At the PBE level, MgZnO2 in P3m1 shows a static dielectric constant of 7.9. At the r²SCAN level, orthorhombic CdInGaSe4 in P222 shows a calculated E_gap of 1.33 eV. At the r²SCAN level, monoclinic InGa7P5As3 in Cm shows a calculated minimum direct band gap of 1.268 eV. At the PBEsol level, rhombohedral Sc6InN7 in R-3m (-3% biaxial strain parallel to (0001)) shows a ⟨σ∥⟩ (tension positive) of -16.04 GPa. As measured, unstrained Bi (rhombohedral, R-3m) has a highest zone-centre phonon of 100 cm⁻¹ (inelastic neutron scattering). According to vdW-DF, rhombohedral Bi (-1% biaxial strain parallel to (0001)) (remark: without LO-TO splitting) has a maximum zone-center phonon frequency (no LO-TO splitting) of 115 1/cm. According to r²SCAN, monoclinic Ir3Ni3Cd8 in C2/m (+2.4% biaxial strain parallel to (010)) has an average DOS within approximately ±0.4 eV of the Fermi level of 0.699 states/eV per atom. At the RPBE level, ScAlN2 in P3m1 shows a ΔHf of -1.47 eV/atom. At the non-SCC DFTB (tight binding) level, orthorhombic SiO2 in Imma (under biaxial strain of +1.6% in the (100) plane, other dimensions fixed) shows an E_strained − E_unstrained of 7.185 meV per atom and a ⟨σ∥⟩ (tension positive) of 3.967 GPa. At the PBEsol level, trigonal TlIn2P3 in P3m1 (+3% strain applied along the [1-100] axis) shows a lattice parameter a of 4.272 Å, a lattice constant c of 10.20 Å, a density ρ of 5.545 g/cm^3, an avg. NN distance rNN of 2.559 Å, a shortest P–neighbor distance in the first coordination shell of 2.544 Å and a d_max from P to its first coordination shell of 2.603 Å. According to PBEsol, hexagonal Sc4CdPb in P-6m2 (+3% strain applied along the [1-100] axis) has an average DOS within approximately ±0.2 eV of the Fermi level of 1.367 states/eV per atom, an E_strained − E_unstrained of 4.053 meV per atom and a tension-positive uniaxial stress of 1.941 GPa. According to RPBE, tetragonal Sc5In2N7 in I4/mmm (remark: doubtful: the gap is so narrow that the bands may be inverted) has a hole effective mass (harmonic mean over directions) of 0.377 m₀. According to r²SCAN+rVV10, orthorhombic Cr2GeO4F2 in Pnma (remark: not the ground state; doubtful: it includes the strain energy of another functional's geometry) has a ΔHf of -2.50 eV/atom. At the PBE level, rhombohedral Al2PAs in R3m (under biaxial strain of +2.4% in the (0001) plane, other dimensions fixed) shows an E_strained − E_unstrained of 14.05 meV per atom and a ⟨σ∥⟩ (tension positive) of 4.000 GPa. At the PBE level, SnSiO4 in P21 (+0.75% uniaxial strain along [001]) shows a conduction-band effective mass of 0.62 m₀. In experiments on CdBr2 (R-3m), the optical gap is 4.96 eV (lowest exciton absorption band). At the HSE06@PBE level, CdBr2 in P-3m1 shows a calculated E_gap of 3.85 eV. According to LDA, tetragonal MgTa2O6 in P4_2/mnm (remark: doubtful: it includes the strain energy of another functional's geometry) has a ΔHf of -3.32 eV/atom. At the PBE level, trigonal In2CuSn in P-3m1 shows a lattice parameter a of 3.491 Å, a lattice constant c of 8.984 Å, a density ρ of 7.215 g/cm^3 and an avg. NN distance rNN of 2.885 Å. At the PBE level, monoclinic ZrTi2PtSi4 in Pm shows a shortest Zr–neighbor distance in the first coordination shell of 2.682 Å and a d_max from Zr to its first coordination shell of 2.719 Å. At the MACE-MPA-0 (machine-learned potential) level, Nb2Se5 in Pmm2 shows a lowest zone-centre optic mode frequency (negative when imaginary) of -56.99 1/cm. According to LDA, rhombohedral LaCl in R-3m has a calculated E_gap of 0.00 eV. According to LDA, SnCdSeTe in R3m has an average band velocity magnitude at EF of 5.731 10⁵ m/s, a GH of 23.61 GPa, a Young's modulus (Voigt–Reuss–Hill average) of 62.50 GPa, a C11 of 92.78 GPa, a C12 of 42.45 GPa and a C13 of 46.46 GPa. At the HSE06 level, rhombohedral Ge3Si2 in R3m (+3% biaxial strain parallel to (100)) (remark: doubtful: the step to a band edge, which was taken from another method's bands, may not hold here) shows a calculated minimum direct band gap of 0.907 eV. At the HSE06@PBE level, Sn2SSe3 in P2/m (+3.6% biaxial strain in the (001) plane) shows a calculated E_gap of 0.68 eV. According to MACE-MPA-0 (machine-learned potential), orthorhombic YLiS2O8 in Amm2 (remark: without LO-TO splitting) has a maximum zone-center phonon frequency (no LO-TO splitting) of 1130 1/cm. According to PET-MAD-S 1.6 (machine-learned potential), HfZr4C2N3 in Cm (-1.6% biaxial strain in the (001) plane) has a cell volume per atom of 12.1 Å3/atom. According to PET-OMat-S (machine-learned potential), monoclinic Al5In3P2Bi2Sb4 in Cm has a GH of 23.59 GPa and a Young's modulus (Voigt–Reuss–Hill average) of 60.34 GPa. According to HSE06@PBE, monoclinic Ga3Al4PAs6 in Cm (-1% biaxial strain parallel to (100)) has a calculated E_gap of 1.99 eV. According to PBEsol, rhombohedral Pb3Si3N8 in R3 (constrained to the Ge3Si3N8 lattice) has a hole effective mass (harmonic mean over directions) of 1.170 m₀. According to r²SCAN+rVV10, rhombohedral GaAlNSb in R3m (remark: doubtful) has an average band velocity magnitude at EF of 11.86 10⁵ m/s. At the PBE level, monoclinic Au4InSn in C2 (under biaxial strain of +1.6% in the (001) plane, other dimensions fixed) shows an average DOS within approximately ±0.2 eV of the Fermi level of 0.325 states/eV per atom. According to PW91, orthorhombic In8As5Sb3 in Pmm2 (ordered, space group Pmm2, 54% unlike pairs) has a calculated E_gap of 0.00 eV. At the PBE level, trigonal PbGeCO in P3m1 (remark: doubtful: it includes the strain energy of another functional's geometry) shows a ΔHf of -0.01 eV/atom.